{"compound": "Rb2K2Mg2SnSi", "space_group": "Amm2", "method": "r2SCAN", "V/N [Å³/atom]": 38.9}
{"compound": "TaNbMn2Ni4", "space_group": "P4/mmm", "system": "+1% uniaxial strain along [001]", "method": "TM", "DOS within ~0.2 eV of E_F [states/eV per atom]": 0.678, "electron spin polarization in an energy window around E_F [%]": -42.13, "highest spin moment of any atom [Bohr magnetons]": 2.489}
{"compound": "Co3Ag3Mo2", "space_group": "Amm2, no. 38", "method": "PBEsol", "V/N [Å³/atom]": 14.0}
{"compound": "MgIn2GeN4", "space_group": "I-42m", "method": "HSE06", "V/N [Å³/atom]": 13.5}
{"compound": "ZnCdTe2", "space_group": "Pmn2_1, no. 31", "method": "bond-order (force field)", "V/N [Å³/atom]": 30.5}
{"compound": "SnPt2Y", "space_group": "P6_3/mmc, no. 194", "method": "r2SCAN", "heat of formation [eV per atom]": -1.10}
{"compound": "Hg2Zn3S2Te3", "space_group": "R3m", "system": "+3% uniaxial strain along [1-100]", "method": "N12", "V/N [Å³/atom]": 27.5}
{"compound": "SrHOI", "space_group": "C2/m", "method": "TASK", "calculated E_g [eV]": 6.66}
{"compound": "Ta2TiCr2C5", "space_group": "R3m, no. 160", "method": "rMS-RPBEl", "remark": "doubtful", "V/N [Å³/atom]": 10.1}
{"compound": "PdV2Si2", "space_group": "P4/mbm, no. 127", "method": "SevenNet-l3i5 (machine-learned potential)", "V/N [Å³/atom]": 13.6}
{"compound": "Al2SSe2", "space_group": "Cc, no. 9", "system": "-1% uniaxial strain along [001]", "method": "GLLB-SC", "calculated smallest valence-to-conduction band gap at the same k-point [eV]": 4.810}
{"compound": "Cu2La3", "space_group": "I4/mmm, no. 139", "method": "MS1", "heat of formation [eV per atom]": -0.10}
{"compound": "HgP2", "space_group": "R3m, no. 160", "method": "rev-vdW-DF2", "bulk modulus K [GPa]": 31}
{"compound": "SnZnLi2S4", "space_group": "Pc, no. 7", "method": "r2SCAN+rVV10", "calculated smallest valence-to-conduction band gap at the same k-point [eV]": 2.721, "experiment": "band gap 2.87 eV (powder, diffuse reflectance)"}
{"compound": "C2Cl2FNS", "space_group": "P2_12_12_1, no. 19", "system": "+3.6% biaxial strain in the (001) plane, other dimensions held", "method": "HSE06+D3", "average nearest-neighbor distance ⟨d_NN⟩ [Å]": 1.456, "shortest bond length from Cl to its first coordination sphere [Å]": 1.744, "maximum distance from Cl to its first-shell neighbors [Å]": 1.751}
{"compound": "Zn3Be3S4Te2", "space_group": "P3m1, no. 156", "system": "+1.5% biaxial strain in the (0001) plane, other dimensions held", "method": "HSE06", "average nearest-neighbor distance ⟨d_NN⟩ [Å]": 2.272, "shortest bond length from Zn to its first coordination sphere [Å]": 2.352, "maximum distance from Zn to its first-shell neighbors [Å]": 2.656}